Calculated properties

Ag₅Cr₂Ni₅O₁₂ in C2 / PBE+U / lattice constant a: 5.274 Å / lattice constant b: 9.728 Å / lattice constant c: 10.69 Å / β of the conventional cell: 102.1 °
Co₂PF in R3̄m, 2 GPa / PET-OMAD-S (machine-learned potential) / volume: 9.9 Å³ per atom
cubic CsSnCl3 in Pm-3m / PBE+SOC / shear modulus (Hill average): 9.77 GPa / Young's modulus (Hill average): 25.64 GPa / elastic constant C11: 49.22 GPa / elastic constant C12: 9.51 GPa / elastic constant C44: 5.82 GPa
In2GaAlAs4 in P-42m / MACE-MPA-0 (machine-learned potential) / elastic constant C44: 38.00 GPa / Poisson's ratio (Hill average): 0.313 / Vickers hardness (empirical estimate): 3.830 GPa / longitudinal speed of sound in a polycrystal: 4.363 km/s / transverse speed of sound in a polycrystal: 2.278 km/s / elastic Debye temperature: 254.2 K
Ba₂ZrTiO₆ in P4/mmm, +1% [110] uniaxial strain / rigid-ion Morse (force field) / energy relative to the unstrained cell: 1.047 meV/atom / uniaxial stress, positive in tension: 2.413 GPa
K₄Na₂Mn₂O₇ in P2₁/c / DFT-r2SCAN / net moment: 0.00 μB per atom
Mn₂HgSi in P4/mmm / DFT-PBE / density of states within about 0.2 eV of the Fermi level: 0.666 states/eV per atom / mean Fermi velocity: 3.321 10⁵ m/s / spin polarisation near the Fermi level: -43.63 % / largest spin moment on one atom: 2.342 μB
Ti₇V in P6̄m2 / DFT (LDA) / density of states within about 0.2 eV of the Fermi level: 1.369 states/eV per atom
CsGeClI₂ in Pmm2 / optB88-vdW / mean electron mass: 0.16 electron masses
B1 sodium fluoride, +2% equibiaxial strain in (001) / DFT-PBE / volume: 13.5 Å³ per atom [experiment: unstrained NaF (Fm-3m): volume 12.49 Å³/atom (341 K, diffraction)]
GaAlO3 in Cm, -3% biaxial strain in the (010) plane, other dimensions held / DFT (LDA) (remark: doubtful) / hole mass (harmonic mean over directions): 3.528 m_e
HfSiC2 in P63mc / GLLB-SC / mean electron mass: 0.60 electron masses
ScGaN2 in P3m1 / HSEsol / calculated smallest direct gap: 3.418 eV
moncheite (platinum ditelluride) / DFT (LDA) / volume: 24.1 Å³ per atom [experiment: volume 24.43 Å³/atom (diffraction)]
W₂MoReSe₈ in P3m1, -1.5% equibiaxial strain in (101̄0) / PBE+D3(BJ) / volume: 19.1 Å³ per atom
Ba₂SnTiO₆ in P4/mmm, -0.5% equibiaxial strain in (110) / DFT-PBE / volume: 13.8 Å³ per atom